Calculated properties

Crystal  Space group  System  Theory  Remark  Result  measured
Ba4AgHgSiSb  P4/mmm  -  r²SCAN+rVV10  -  shear modulus 20 GPa; Young's modulus 51 GPa  -
Ge2SeS  R3m, #160  -  r²SCAN with spin-orbit coupling  -  band gap by r2SCAN with spin-orbit coupling 0.25 eV  -
Mg3Ti3O2N4  P-3m1, #164  (01-14) facet  r²SCAN  -  surface energy 1.27 J/m2  -
Li11Ga2Al7  R-3m, #166  -  r²SCAN  -  ratio of the second-greatest to the greatest of the three principal plasma energies 0.92; share of sunlight that a flat surface absorbs 40 %; transmittance of daylight through a film 10 nm thick 11 %; plasmonic quality −ε1/ε2 at 532 nm 0.18; reflectance at 532 nm 65 %; contrast of the reflectance between polarisations at 532 nm 4 points  -
Li4ZnGa2  R-3m, #166  -  r²SCAN  -  density 3.75 g/cm³; energy above competing phases 5 meV/atom; cohesive energy 2.24 eV/atom; states at Fermi level 0.21 per eV per atom  -
AgCuZnSiTe4  Pc  -  r²SCAN  -  calculated band gap 0.95 eV  -
MgMo2N3  P63/mmc  -  r²SCAN  -  logarithmic mean energy of the phonons that couple 37.3 meV; London penetration depth without defects in r2SCAN 70 nm; coherence length without defects in r2SCAN 56 nm; spread of the superconducting gap over the Fermi surface in r2SCAN 22 %; product of λ and the phonons' mean square energy in r2SCAN 1167 meV²  -
V2SiTe4  P-1  -  r²SCAN+rVV10  -  largest atomic moment 1.25 μB; magnetisation 0.00 T; lead of parallel spins over the best other order -83 meV per magnetic atom  -
TlCuO  C2/c, #15  -  r²SCAN+U  -  shear modulus 5 GPa; Young's modulus 13 GPa  -
KY4Bi2Te3  R-3m, #166  -  r²SCAN+rVV10  -  volume 32.2 Å³/atom  -
NiB4O7  Ama2  -  Boltzmann equation in r²SCAN+U  -  share of the lattice thermal conductivity that is tunnelling between modes at 300 K by the Boltzmann equation in r2SCAN+U 2.53 %; mean width of the phonons, as a share of their frequency, at 300 K by the Boltzmann equation in r2SCAN+U 0.72 %  -
Tl2ZnSnTe4  I-42m, #121  -  r²SCAN+rVV10  -  energy of formation -0.37 eV/atom  -
TiSn9O20  C2/m  -  r²SCAN  -  bulk modulus 210 GPa  -
Sr3BiN  P63/mmc  -  r²SCAN+rVV10  -  volume 28.6 Å³/atom  -
SrLaOs2Ir2Si4  P4mm, #99  -  Meep, on r²SCAN  -  contrast of the mask's dense lines 97.4 %; mask's difference in best focus between two pitches 5.7 nm  -
SiC  R-3m  -  r²SCAN  -  shear modulus 34 GPa; Young's modulus 91 GPa  SiC (phase not stated): shear modulus 179 GPa (298 K), Young's modulus 410 GPa (ceramic, 293 K)
TiWO4  P2_1/m, #11  -  r²SCAN  -  net moment 0.00 μB/atom  -
Y2Pt3Al5  Cmc21  -  r²SCAN  -  mean ε2 of the transitions between bands from 800 to 2500 nm 41.0; mean absorption of a small sphere in water from 700 to 1350 nm 5.6 μm² per μm³; mean absorption of a small sphere in water from 400 to 700 nm 19.5 μm² per μm³  -
RbIrNbO6  Cm, #8  temperature: 300  Boltzmann equation in r²SCAN  without scattering by spins  mean lattice thermal conductivity in r2SCAN at 300 K 1.56 W/(m K); lattice thermal conductivity in its worst direction at 300 K by the Boltzmann equation in r2SCAN 1.31 W/(m K); ratio of the best direction's lattice thermal conductivity to the worst's at 300 K by the Boltzmann equation in r2SCAN 1.39  -
Al2SnTe  I-42d, #122  temperature: 300  Boltzmann equation in PET-MAD, on a structure that the potential relaxed and DFT didn't  -  mean lattice thermal conductivity at 300 K by the Boltzmann equation in a learned potential 18.77 W/(m K); lattice thermal conductivity in its best direction at 300 K by the Boltzmann equation in a learned potential 19.29 W/(m K); lattice thermal conductivity in its worst direction at 300 K by the Boltzmann equation in a learned potential 17.71 W/(m K); ratio of the best direction's lattice thermal conductivity to the worst's at 300 K by the Boltzmann equation in a learned potential 1.09; mean lattice thermal conductivity with one isotope of each element at 300 K by the Boltzmann equation in a learned potential 20.12 W/(m K); mean width of the phonons, as a share of their frequency, at 300 K by the Boltzmann equation in a learned potential 0.55 %  -
Rb3Cu5Se5  Cmcm, #63  -  r²SCAN+rVV10  -  energy of formation -0.56 eV/atom  -
Cu2O(SeO3)  P21/c  -  r²SCAN+U  -  largest atomic moment 0.69 μB; magnetisation 0.00 T; lead of parallel spins over the best other order -6 meV per magnetic atom  Cu2O(SeO3) (cubic chiral, P213): ordered moment 0.92 μB (for Cu, 20 K, neutron powder diffraction); Cu2O(SeO3) (P213): saturation moment per atom 0.1429 μB (single crystal, 2 K, SQUID magnetometry)
Ag2MgSnTe4  I-4, #82  temperature: 900, carriers: electrons, doping: 19  phonons at Γ and the response to a field (r²SCAN+rVV10)  -  static permittivity, as AMSET was given it 11.3; polar phonon's effective energy 21 meV  -
rutile germanium oxide  -  -  r²SCAN  -  lattice thermal conductivity in its best direction at 300 K by the Boltzmann equation in r2SCAN 62.30 W/(m K)  -